Simulation summary

## neodymium cuprate (I4/mmm), +0.75% [001] uniaxial strain
DFT-LDA results
magnetization M: 0.80 μB per atom

## niobium arsenide (I4_1md)
rev-vdW-DF2 results
lowest zone-center optical phonon frequency (negative if imaginary): 144.4 cm⁻¹

## MoReS4 (Cm), ε = +2.4% along [010], all other strain components zero
PBE+D3(BJ) results
mean nearest-neighbor separation: 2.388 Å
smallest first-neighbour distance of sulfur: 2.366 Å
maximum distance from S to its first-shell neighbors: 2.439 Å

## γ-Cl8Na2Ti3
WC results
remark: doubtful: it includes the strain energy of another functional's geometry
heat of formation: -1.65 eV atom⁻¹

## CuGaSi (F-43m)
PW91 results
computed energy band gap: 0.00 eV

## BN (F-43m)
GW (G₀W₀@PBE) results
computed smallest valence-to-conduction band gap at the same k-point: 10.89 eV
expt.: BN (hexagonal (layered), P63/mmc): smallest direct gap 6.42 eV (film, 300 K, photocurrent excitation spectroscopy)

## WS2, sheet
MACE-MPA-0 (machine-learned potential) results
remark: without LO-TO splitting
maximum zone-center phonon frequency (no LO-TO splitting): 421 cm⁻¹

## Ti2Mo5CrN8 (P3m1)
DFT (PBE) results
lattice parameter a: 2.849 Å
c lattice constant: 22.28 Å
ρ_calc: 7.840 g/cm³
mean nearest-neighbor separation: 2.132 Å
smallest first-neighbour distance of nitrogen: 2.063 Å
maximum distance from N to its first-shell neighbors: 2.246 Å

## CdMgO4Zn2 (Pm), [100]–[010] shear strain: +4.5%
WC results
hole eff. mass (directional harmonic avg.): 0.525 m_e
energy relative to the unstrained structure: 2.497 meV atom⁻¹
τ_shear: 1.365 GPa

## CuO6Sn5 (Pm)
rSCAN results
remark: doubtful: it includes the strain energy of another functional's geometry
heat of formation: -1.29 eV atom⁻¹

## Fe2O5Si (Cmc2_1)
r2SCAN meta-GGA results
largest on-site spin moment: 4.030 μB

## As2In3P (P3m1)
PET-MAD-S 1.6+D3(BJ) (machine-learned potential) results
bulk modulus: 61 GPa

## AlAsGaN (P3m1)
PET-OMat-S (machine-learned potential) results
V/N: 17.1 Å3/atom

## rhenium trioxide (P6_322)
DFT (PBEsol) results
V/N: 11.3 Å3/atom
expt.: ReO3 (Pm-3m): volume 13.02 Å³/atom (diffraction)

## cubic CaMoO3, pressurized to 2 GPa
r2SCAN meta-GGA results
remark: doubtful
N(E) within ~0.2 eV of EF: 0.341 states/eV per atom

## copper silver selenide (Cmcm), [001]–[100] shear strain: +3.6%
DFT (PBEsol) results
energy relative to the unstrained structure: 1.071 meV atom⁻¹
τ_shear: 0.510 GPa

## indium metaphosphate (Cc), ε_biax = -1.5% in the (001) plane
HSE06@PBE results
computed smallest valence-to-conduction band gap at the same k-point: 6.727 eV

## wurtzite cadmium sulphide (P6_3mc)
DFT (PBE) results
average electron effective mass: 0.12 m_e
expt.: electron mass 0.2 m_e (at Γ)

## O6Pb3Se (Cmcm)
LAK results
remark: doubtful: it includes the strain energy of another functional's geometry
heat of formation: -1.25 eV atom⁻¹

## Cu3O4Ti (P2/m), pressurized to 4.5 GPa
DFT (PBEsol) results
N(E) within ~0.2 eV of EF: 0.266 states/eV per atom
spin polarization P close to the Fermi level: -56.98 %
largest on-site spin moment: 0.510 μB

## In3Na5O4 (I4/mmm)
DFT (PBE) results
V/N: 17.7 Å3/atom

## AsGa2P (Cm)
DFT (PBE) results
lowest zone-center optical phonon frequency (negative if imaginary): 65.02 cm⁻¹

## MoS4W (P-6m2), ε_biax = -1% in the (0001) plane
PBE+D3(BJ) results
lattice parameter a: 3.120 Å
c lattice constant: 12.16 Å
ρ_calc: 6.610 g/cm³
mean nearest-neighbor separation: 2.397 Å
smallest first-neighbour distance of tungsten: 2.401 Å
maximum distance from W to its first-shell neighbors: 2.401 Å

## SSe2Y2 (P-6m2), +2% biaxial strain parallel to (0001), zero out-of-plane strain
DFT (PBE) results
computed smallest valence-to-conduction band gap at the same k-point: 1.614 eV